We ran PET-OMat-S (machine-learned potential) on Si$_{5}$Ge$_{7}$ [C2] and found that its shear modulus (Hill average) is 47.92 GPa, its Young's modulus (Hill average) is 114.2 GPa, its Poisson's ratio (Hill average) is 0.191, its Vickers hardness (empirical estimate) is 7.235 GPa, its longitudinal speed of sound in a polycrystal is 5.309 km/s and its transverse speed of sound in a polycrystal is 3.280 km/s.
When Mg$_{2}$CuZnS$_{4}$ [P4mm] is calculated with PET-OMAD-S (machine-learned potential), the shear modulus (Hill average) is 47.50 GPa, the Young's modulus (Hill average) is 120.9 GPa, the elastic constant C11 is 151.3 GPa, the elastic constant C12 is 56.39 GPa, the elastic constant C13 is 57.43 GPa and the elastic constant C33 is 153.6 GPa.
When CsRbF$_{2}$ [P4/mmm] is calculated with revPBE (remark: doubtful), the hole mass (harmonic mean over directions) is 1.719 m_e.
We ran MS2 on Ga$_{3}$AlP$_{4}$ [Cm] (+2% biaxial strain in the (010) plane, other dimensions held) and found that its hole mass (harmonic mean over directions) is 0.277 m_e.
We ran PBE on Si6C [R3m] and found that its density of states within about 0.4 eV of the Fermi level is 0.089 states/eV per atom.
We ran PET-OMat-S (machine-learned potential) on ZrWMo$_{2}$N$_{4}$ [P$\bar{3}$m1] (+2.4% biaxial strain in the (0001) plane, other dimensions held) and found that its energy relative to the unstrained cell is 23.45 meV/atom and its mean in-plane stress, positive in tension is 13.80 GPa.
When Pb2Zn3P2O2 [I4/mmm] (-2.4% uniaxial strain along [100]) is calculated with PET-OMat-S+D3(BJ) (machine-learned potential), the volume is 16.4 Å³ per atom.
We ran SCAN on a two-dimensional crystal of Hf$_{2}$TiS$_{5}$Se and found that its calculated band gap is 0.67 eV.
We ran PBE on HfTe$_{2}$ [Fd$\bar{3}$m] (remark: doubtful: it includes the strain energy of another functional's geometry) and found that its formation energy is -0.79 eV per atom.
When Fe$_{3}$Ni$_{2}$ [P4/mmm] (+1.5% biaxial strain in the (100) plane) is calculated with PBE, the lattice constant c is 18.52 Å, the density is 8.107 g/cm³, the mean distance to the nearest neighbour is 2.483 Å, the shortest distance from Ni to its first shell of neighbours is 2.483 Å, the longest distance from Ni to its first shell of neighbours is 2.546 Å and the strain normal to the (100) plane is -0.697 %.
When R8 Si [R$\bar{3}$] (+1% biaxial strain in the (0001) plane, other dimensions held) is calculated with PBEsol, the lowest optical phonon at the zone centre (negative if imaginary) is 125.3 cm⁻¹.
We ran PET-OMat-S (machine-learned potential) on InGaNAs [Pm] (+0.5% uniaxial strain along [010]) and found that its volume is 19.4 Å³ per atom.
When SnCd$_{2}$F$_{6}$ [Cmcm] is calculated with r2SCAN+rVV10 (remark: doubtful: it includes the strain energy of another functional's geometry), the energy relative to the I4/mmm order is -2.579 meV/atom.
When LiLaCdP2 [Pmmm] (at 10 GPa) is calculated with LDA, the density of states within about 0.2 eV of the Fermi level is 0.209 states/eV per atom.
When HgZn$_{2}$SeTe$_{2}$ [I$\bar{4}$m2] is calculated with Stillinger-Weber (force field), the lowest optical phonon at the zone centre (negative if imaginary) is 58.96 cm⁻¹.
When La$_{2}$YAlO$_{6}$ [R$\bar{3}$] is calculated with PBE (remark: doubtful: it includes the strain energy of another functional's geometry), the formation energy is -3.26 eV per atom.
We ran PBE on AlN [F-43m] and found that its mean electronic relative permittivity is 4.634. As measured, AlN (F-43m) has an electronic permittivity of 4.2 (zinc blende).
When Ag$_{3}$CuIn$_{4}$ [Pmm2] is calculated with PET-OMat-S (machine-learned potential), the formation energy is 0.03 eV per atom.
When Ga$_{3}$As$_{2}$Sb [I$\bar{4}$m2] is calculated with PET-OMat-S (machine-learned potential), the elastic constant C44 is 42.90 GPa, the Poisson's ratio (Hill average) is 0.241, the Vickers hardness (empirical estimate) is 5.018 GPa, the longitudinal speed of sound in a polycrystal is 4.349 km/s, the transverse speed of sound in a polycrystal is 2.540 km/s and the elastic Debye temperature is 283.7 K.
We ran SevenNet-l3i5 (machine-learned potential) on Sr$_{2}$TiSnO$_{6}$ [Fm$\bar{3}$m] and found that its formation energy is -2.67 eV per atom.
We ran HSE06+D3(BJ) on a two-dimensional crystal of BiPN$_{2}$F$_{2}$ and found that its ionization potential is 6.04 eV.
When Ti$_{2}$Mo$_{3}$Ni [Cm] (at 6 GPa) is calculated with LDA, the calculated band gap is 0.00 eV.
When WC-type NbN [P-6m2] (+0.5% uniaxial strain along [0001]) is calculated with PBE, the volume is 11.2 Å³ per atom. Measurements on unstrained NbN (P-6m2) find a volume of 10.44 Å³/atom (diffraction).
We ran LDA on In$_{2}$Ga$_{2}$As$_{3}$Sb [Amm2] (remark: doubtful: it includes the strain energy of another functional's geometry) and found that its formation energy is -0.16 eV per atom.
When cubic TiO$_{2}$ [Fm$\bar{3}$m] is calculated with PBEsol, the density is 4.849 g/cm³, the mean distance to the nearest neighbour is 2.071 Å, the lattice constant a is 4.783 Å and the mean distance from the Ti site to its 8 nearest neighbours is 2.071 Å. As measured, TiO2 (phase not stated) has a density of 4.25 g/cm³ (theoretical density).
We ran PBEsol on cubic Laves phase LuAl2 [Fd-3m] and found that its density is 6.718 g/cm³, its mean distance to the nearest neighbour is 2.871 Å, its lattice constant a is 7.678 Å and its mean distance from the Lu site to its 16 nearest neighbours is 3.219 Å. As measured, it has a density of 6.552 g/cm³ (X-ray density) and a = 7.742 Å (powder XRD).
We ran PBE+D3(BJ) on Zr2S3Se [P3m1] and found that its lattice constant a is 3.654 Å, its lattice constant c is 11.57 Å, its density is 4.439 g/cm³ and its mean distance to the nearest neighbour is 2.574 Å.
When Sb$_{2}$Te$_{3}$ [C2/c] is calculated with PBE+D3(BJ), the formation energy is -0.02 eV per atom. In the lab, Sb2Te3 (rhombohedral, R-3m) shows a formation enthalpy of -0.117 eV/atom (298 K).
We ran HSE06@PBE on In$_{2}$GaAlN$_{4}$ [P3m1] (P3m1 order with 40% unlike pairs) and found that its calculated band gap is 1.54 eV.
When Cd5HgS6 [P3m1] (+1.12% shear strain between [0001] and [11-20]) is calculated with GLLB-SC, the mean electron effective mass is 0.15 electron masses.
We ran PBEsol on ScNiP [F-43m] and found that its bulk modulus is 143 GPa.
When 1T-PtSe$_{2}$ is calculated with rev-vdW-DF2 (remark: doubtful), the density of states within about 0.2 eV of the Fermi level is 0.241 states/eV per atom and the mean Fermi velocity is 3.977 10⁵ m/s.